Mn₂ScSbO₆ in R3; r2SCAN+U; computed least direct gap: 2.81 eV
NaTlI₄ in F222; PBE; computed least direct gap: 1.74 eV
Li₂Y₂CdTe₅ in R3m; HSE06; computed least direct gap: 2.03 eV; density: 5.01 g/cm³; energy above competing phases: 27 meV/atom
AgAlTeSe in I2₁2₁2₁; HSEsol; computed least direct gap: 1.99 eV; computed band gap with spin-orbit coupling: 1.81 eV; density: 5.29 g/cm³; energy above competing phases: 18 meV/atom
Zr₂OSe₃ in P3̄m1; HSE06; computed least direct gap: 1.68 eV
LiS in I4/mcm; HSE06; computed least direct gap: 3.37 eV; density: 1.57 g/cm³; energy above competing phases: 136 meV/atom
Lu₄B₂O₉ in Cm; PBE0; computed least direct gap: 6.69 eV; density: 8.45 g/cm³; energy above competing phases: 60 meV/atom
KLu₃O₅ in Pmn2₁; r2SCANh; computed least direct gap: 5.28 eV; density: 8.19 g/cm³
Rb₂LiInF₆ in Fm3̄m; HSE06; computed least direct gap: 7.79 eV; density: 4.46 g/cm³; energy above competing phases: -1 meV/atom
Rb2K4Te3 in I4/mmm; HSE06; computed least direct gap: 2.84 eV
ZrPdSn in F4̄3m; PBE; computed least direct gap: 1.01 eV
CsInSe₂ in C2/c; r2SCANh; computed least direct gap: 3.10 eV; density: 4.38 g/cm³
Ba₂BiAt in P6₃/mmc; HSE06; computed least direct gap: 1.58 eV
AgPdF₃ in Pm3̄m; HSE06; computed least direct gap: 2.58 eV
Rb₂LiFe₂S₄ in C2/m; r2SCAN; computed least direct gap: 1.42 eV
cadmium tetraphosphide (CdP₄) in P2₁/c; r2SCAN+rVV10; computed least direct gap: 0.69 eV; vs experiment: band gap 0.91 eV
sodium orthothioborate (Na₃BS₃) in R3̄c; PBE; computed least direct gap: 2.25 eV
BaNiS₂ in P4/nmm; HSE06; computed least direct gap: 0.82 eV
CNI in R3m; HSE06+D3; computed least direct gap: 5.72 eV; density: 3.37 g/cm³; energy above competing phases: 631 meV/atom
LuBiTe₃ in P3m1; HSE06; computed least direct gap: 1.51 eV
CuFe2O4 in Cm; r2SCAN; computed least direct gap: 0.18 eV
Rb₃Pt₂Sc₃S₁₀ in Cm; HSE06; computed least direct gap: 2.17 eV
LiBaTaSe4 in I-4; r2SCANh; computed least direct gap: 2.41 eV; density: 4.96 g/cm³
RbCrF₄ in P4/mmm; r2SCAN+U; computed least direct gap: 3.16 eV
PH₄Cl₅ in Cm; r2SCAN+D4; computed least direct gap: 4.50 eV
Ba₂Mn₂As₂O in C2/m; HSE06; computed least direct gap: 1.62 eV
ErSeI in Pmmn; PBE (remark: 4f levels left out); computed least direct gap: 2.34 eV
PdPoF4 in C2; HSE06; computed least direct gap: 1.70 eV
Cs₂KOsO₆ in Fmm2; r2SCAN; computed least direct gap: 1.47 eV
vanadyl dibromide (VOBr₂) in Immm; r2SCAN+rVV10; computed least direct gap: 0.70 eV
Bi2RhTe3Cl3 in P31m; HSE06; computed least direct gap: 1.98 eV; computed band gap with spin-orbit coupling: 1.30 eV
cesium magnesium triiodide (CsMgI₃) in Pm3̄m; HSE06; computed least direct gap: 2.49 eV; vs experiment: CsMgI3 (CsNiCl3 type, P63/mmc): band gap 4.8 eV (approximate value)